First-principles data

formula & space group & case & method & remark & result & experimental value \\
\hline
cubic lead hafnate & Pm-3m & - & DFT-PBE & - & B$_0$ 169 GPa & PbHfO3 (orthorhombic perovskite, Pbam): bulk modulus 142 GPa \\
Al4As3Sb & Pmm2 & -2.4% biaxial strain in the (100) plane & DFT-PBE & - & strain energy per atom 12.23 meV/atom; avg. in-plane stress (+ = tension) -3.274 GPa & - \\
PbSiAs2 & R3m & - & PET-OMat-S (machine-learned potential) & doubtful: it includes the strain energy of another functional's geometry & ΔE$_f$ 0.09 eV atom⁻¹ & - \\
Ca3In & Fm-3m & -0.75% biaxial strain in the (111) plane & DFT-PBEsol & - & cell volume per atom 30.8 Å³ per atom & - \\
MoReSe$_4$ & Cm & - & PBE+D3(BJ) & - & cell volume per atom 19.6 Å³ per atom & - \\
W4FeNiB4 & C2/m & -3% biaxial strain in the (100) plane & MACE-MPA-0 (machine-learned potential) & - & strain energy per atom 41.57 meV/atom; avg. in-plane stress (+ = tension) -21.95 GPa & - \\
Cd$_8$SSe$_7$ & Pm & +6.75% shear strain between [100] and [001] & PET-OMAD-S+D3(BJ) (machine-learned potential) & - & strain energy per atom 4.648 meV/atom; shear stress τ 0.819 GPa & - \\
CaZrTa$_2$O$_8$ & C2 & -1.5% biaxial strain in the (100) plane & DFT-PBEsol & doubtful & reciprocal of the direction-averaged inverse hole effective mass 2.056 m_e & - \\
MnAu2 & I4/mmm & +2.4% biaxial strain in the (001) plane, other dimensions held & vdW-DF-cx & - & density of states within about 0.2 eV of the Fermi energy 0.333 states/eV per atom; average v$_F$ 7.881 10⁵ m/s; spin polarization around the Fermi energy -8.04 %; largest local magnetic moment (spin contribution) 3.925 μ_B; strain energy per atom 18.71 meV/atom; avg. in-plane stress (+ = tension) 7.274 GPa & unstrained MnAu2 (CaC2 type, I4/mmm): ordered moment 3 μB (for Mn) \\
Sr$_2$TiNbO$_6$ & P4/mmm & - & CHGNet 0.3.0 (machine-learned potential) & - & cell volume per atom 13.0 Å³ per atom & - \\
InB$_7$N$_8$ & Cmm2 & at 2 GPa & rev-vdW-DF2 & doubtful & reciprocal of the direction-averaged inverse hole effective mass 0.706 m_e & - \\
Sn$_2$ZnO$_3$ & - & two-dimensional crystal, +4% biaxial strain in its plane & DFT-PBEsol & - & valence band maximum below the vacuum level 5.04 eV & - \\
Ni$_4$SiGe$_3$ & P2$_1$/m & +0.8% biaxial strain in the (010) plane & PET-OMat-S (machine-learned potential) & - & strain energy per atom 0.453 meV/atom; avg. in-plane stress (+ = tension) 0.673 GPa & - \\
PbCaZr2O6 & P4/mmm & - & DFT-PBEsol & - & ΔE$_f$ -2.88 eV atom⁻¹ & - \\
WTeO$_6$ & P4/mmm & at 5 GPa & DFT-PBEsol & - & cell volume per atom 13.3 Å³ per atom & - \\
YScLa2O6 & P-3m1 & - & DFT-PBEsol & - & ΔE$_f$ -3.28 eV atom⁻¹ & - \\
Al$_3$PAs$_2$ & P3m1 & - & PBE+D3(BJ) & - & reciprocal of the direction-averaged inverse hole effective mass 0.276 m_e; modulus of rigidity (Hill average) 43.67 GPa; VRH Young's modulus 110.2 GPa; elastic stiffness c11 143.9 GPa; elastic stiffness c12 48.20 GPa & - \\
InGa$_3$Te$_4$ & P3m1 & +1% biaxial strain in the (0001) plane & PBE+D3(BJ) & - & strain energy per atom 1.400 meV/atom; avg. in-plane stress (+ = tension) 0.748 GPa & - \\
Hf$_3$ZrSe$_8$ & Amm2 & -0.5% biaxial strain in the (001) plane & HSE06@PBE & - & computed min. direct gap 1.028 eV & - \\
Ge$_3$Si & C2/m & -1% biaxial strain in the (001) plane & GFN1-xTB (tight binding) & without LO-TO splitting & top zone-centre optical mode 438 cm^-1 & - \\
Y$_2$Pt$_2$PSb & R3m & - & MACE-MPA-0 (machine-learned potential) & without LO-TO splitting & top zone-centre optical mode 218 cm^-1 & - \\
Hf$_3$Mo$_2$CrN$_6$ & P3m1 & -1% uniaxial strain along [11-20] & DFT-PBEsol & not the ground state & cell volume per atom 10.5 Å³ per atom & - \\
aluminum (Al) & - & - & MACE-MPA-0 (machine-learned potential) & - & modulus of rigidity (Hill average) 27.56 GPa; VRH Young's modulus 74.33 GPa; elastic stiffness c11 115.0 GPa; elastic stiffness c12 65.07 GPa; elastic stiffness c44 29.42 GPa; Hill-averaged Poisson ratio 0.348 & shear modulus 25 GPa (fcc, 298 K), Young's modulus 69 GPa (wire), C11 108.2 GPa (fcc, single crystal, 298 K), C12 63 GPa (fcc), C44 28.21 GPa (cubic, single crystal), Poisson's ratio 0.34 (pure, soft) \\
BiTiO$_3$ & R3m & - & DFT (LDA) & doubtful: it includes the strain energy of another functional's geometry & ΔE$_f$ -2.31 eV atom⁻¹ & - \\
CaMgGeSe$_3$ & P-6 & - & PET-OMat-S (machine-learned potential) & - & B$_0$ 41 GPa & - \\
chromium(III) oxide (Cr$_2$O$_3$) & R-3c & - & DFT-PBEsol & - & cell volume per atom 9.3 Å³ per atom & volume 9.64 Å³/atom (diffraction) \\
Ge3Si7 & Imm2 & -1.6% biaxial strain in the (001) plane & PET-MAD-S 1.6 (machine-learned potential) & - & strain energy per atom 4.850 meV/atom; avg. in-plane stress (+ = tension) -2.373 GPa & - \\
indium(III) telluride (In$_2$Te$_3$) & P6$_1$ & - & HSE06@PBE & - & computed band gap 1.38 eV & In2Te3 (sphalerite, high-temperature, F-43m): band gap 1.0 eV (298 K, approximate) \\
Na$_2$SnMoO$_6$ & R-3 & - & DFT-PBEsol & - & reciprocal of the direction-averaged inverse hole effective mass 3.078 m_e & - \\
ZrTaC$_2$ & P4/mmm & - & DFT-PBEsol & - & B$_0$ 289 GPa & - \\
NbTiS$_4$ & P-3m1 & - & r2SCAN+D3(BJ) & - & density of states within about 0.2 eV of the Fermi energy 0.380 states/eV per atom & - \\
Ge$_3$Si$_3$N$_8$ & C2 & +2% biaxial strain in the (010) plane & PET-OMat-S (machine-learned potential) & - & cell volume per atom 10.9 Å³ per atom & - \\